Computed values

crystal, space group, case, functional, remark, result, measured
tetragonal GdRh₂Si₂, "I4/mmm, tetragonal", -, r2SCANh, in its own antiferromagnetic order, total magnetic moment per atom 0.00 μB/atom, -
wolframite-type MgWO4, P2/c, on the r2SCAN structure, G₀W₀@r2SCAN, -, "calculated smallest direct band-gap energy Eg,dir 5.44 eV", "band gap 4.95 eV (77 K, excitation threshold of thermally stimulated luminescence)"
MoSi2-type Hf2Cu, I4/mmm, -, LDA, -, average volume per atom 17.5 Å³ per atom, volume 18.64 Å³/atom (diffraction)
tetragonal potassium acid fluoride, -, -, PBE+D3, -, average volume per atom 13.7 Å³ per atom, volume 13.68 Å³/atom (diffraction)
cubic zinc chromite, "Fd3̄m, cubic", -, "r2SCAN+U, with HSE06's ε∞", -, ε(0) 9.2, -
rock-salt PbTe, Fm-3m, -, r2SCAN-L, -, formation enthalpy -0.50 eV atom⁻¹, "formation enthalpy -70.8 kJ/mol (altaite, 298.15 K)"
perovskite KNiF3, Pm-3m, -, revPBE, -, lattice parameter a 4.124 angstrom, "a = 4.001 Å (cubic perovskite, 78 K)"
hexagonal osmium, "P6₃/mmc, hexagonal", -, MS2, -, shear modulus (isotropic average) 292 GPa; tensile modulus (isotropic) 719 GPa; isotropic Poisson's ratio 0.233; second-order elastic constant C11 820 GPa; second-order elastic constant C12 251 GPa; second-order elastic constant C13 244 GPa, "shear modulus 275.2 GPa (single crystal, Hill average of measured single-crystal constants), Young's modulus 620 GPa (hexagonal, 298 K), Poisson's ratio 0.25 (hcp, 298 K, annealed), C11 749.5 GPa (single crystal, 300 K), C12 229.9 GPa (single crystal, 300 K), C13 217.8 GPa (single crystal, 300 K)"